| Compound | Space group | System | Functional | Remark | Result | observed |
|---|---|---|---|---|---|---|
| tetragonal YAg3 | I4/mmm | - | r2SCAN meta-GGA | - | atomic volume 20.1 Å³ per atom | - |
| trigonal LaPtBr | P-3m1 | - | r2SCAN meta-GGA | - | D_calc 7.50 g/cm³; formation energy ΔE_cp relative to the most competing phases 0 meV/atom; cohesive energy per atom 5.34 eV/atom | - |
| orthorhombic Cr2GeTeO8 | Cmmm | - | r²SCAN+U | - | largest atomic magnetic moment 2.37 Bohr magnetons; saturation magnetic polarisation J_s 0.00 T; FM stabilisation energy against the most favourable competing order -20 meV per magnetic atom | - |
| monoclinic Ca3MoO6 | P21/c | - | HSEsol | - | magnetic moment 0.00 μ_B/atom | - |
| rhombohedral ZrSn(BO3)2 | R-3 | - | r²SCANh | - | atomic volume 12.1 Å³ per atom | - |
| monoclinic Ga2Al2GeO8 | C2/m | (2 0 -1)-oriented surface | r2SCAN meta-GGA | - | surface energy σ 1.13 J/m^2 | - |
| perovskite CaMoO3 | - | - | r²SCAN+U | - | atomic volume 12.0 Å³ per atom | volume = 11.84 Å³/atom (diffraction) |
| vaterite-type erbium orthoborate | C2/c | - | r2SCAN meta-GGA | - | bulk elastic modulus 188 GPa | - |
| tetragonal Cu2MgGeSe4 | I-42m | - | r²SCAN+rVV10 with independent particles and HSE06's gap, at long wavelengths | - | IPA birefringence Δn(0) in the static limit 0.163; static refractive index in the independent-particle approximation 2.85 | - |
| monoclinic RuAs4 | C2/m | - | r2SCAN meta-GGA | without scattering by electrons | r2SCAN-BTE κ_l ∥ a at room temperature 25.10 W/(m K); phonon thermal conductivity along b at room temperature from r²SCAN Boltzmann transport calculations 29.62 W/(m K); lattice contribution to the c-axis thermal conductivity at room temperature from Boltzmann transport theory at the r2SCAN level 19.24 W/(m K); average lattice thermal conductivity κ_L at room temperature without isotope scattering (Boltzmann transport equation, r2SCAN) 25.34 W/(m K); phonon thermal conductivity κ_ph in the direction where it is highest, from the Boltzmann equation with r2SCAN at room temperature 29.62 W/(m K) | - |
| orthorhombic Ca3MgTe4 | Cmmm | - | HSEsol | - | calculated band gap 2.22 eV | - |
| rhombohedral sodium bismuth sulfide (NaBiS2) | R-3m | (10-14)-oriented surface | r²SCAN+rVV10 | - | surface energy σ 0.40 J/m^2 | - |